First-principles data

Crystal & Symmetry & System & Method & Remark & Result & expt. \\
\hline
orthorhombic ZrTiO$_{4}$ & Cmmm & +1.5% [001] uniaxial strain & rev-vdW-DF2 & - & calculated electronic band gap 1.98 eV & unstrained ZrTiO4 (alloy, Pbcn): band gap = 3.65 eV (diffuse reflectance at room temperature) \\
hexagonal NbWS$_{4}$ & P$\bar{6}$m2 & +1% [11$\bar{2}$0] uniaxial strain & PBE+D3(BJ) & - & atomic volume 18.1 Å3/atom & - \\
L10 FePd & P4/mmm & under an applied pressure of 7.5 GPa & MEAM (force field) & - & atomic volume 13.1 Å3/atom & - \\
calcite-type GaBO$_{3}$ & - & - & DFT (LDA) & without LO-TO splitting & highest Γ-point phonon frequency 1255 cm⁻¹ & - \\
tetragonal CoNiAl$_{2}$ & P4/mmm & - & EAM (force field) & - & atomic volume 13.2 Å3/atom & - \\
trigonal ScInGa$_{2}$O$_{6}$ & P$\bar{3}$m1 & - & DFT (r2SCAN) & - & Debye characteristic temperature from elastic data 575.2 K & - \\
orthorhombic TiGeO$_{4}$ & Cmmm & - & PBE+U & - & atomic volume 10.3 Å3/atom & - \\
HgMgSeTe & R3m & - & DFT-PBEsol & - & VRH shear modulus G 13.63 GPa; aggregate Young's modulus Y (VRH) 36.91 GPa; elastic stiffness constant C$_{11}$ 69.37 GPa; elastic stiffness constant C$_{12}$ 35.69 GPa; elastic stiffness constant C$_{13}$ 27.45 GPa & - \\
CuPt-ordered InAlP$_{2}$ & - & - & DFT-PBE & without LO-TO splitting & highest Γ-point phonon frequency 408 cm⁻¹ & - \\
GaAl2P3 & I-4m2 & - & DFT-PBEsol & - & VRH shear modulus G 47.95 GPa; aggregate Young's modulus Y (VRH) 121.3 GPa; elastic stiffness constant C$_{11}$ 159.7 GPa; elastic stiffness constant C$_{12}$ 34.79 GPa; elastic stiffness constant C$_{13}$ 64.24 GPa & - \\
rhombohedral ZnIn$_{5}$ & R32 & biaxially strained by +0.5% in the (0001) plane & MACE-MPA-0 (machine-learned potential) & - & atomic volume 25.6 Å3/atom & - \\
hexagonal ZrNbN$_{2}$ & P$\bar{6}$ & - & SevenNet-l3i5 (machine-learned potential) & - & E$_{f}$ -1.26 eV atom⁻¹ & - \\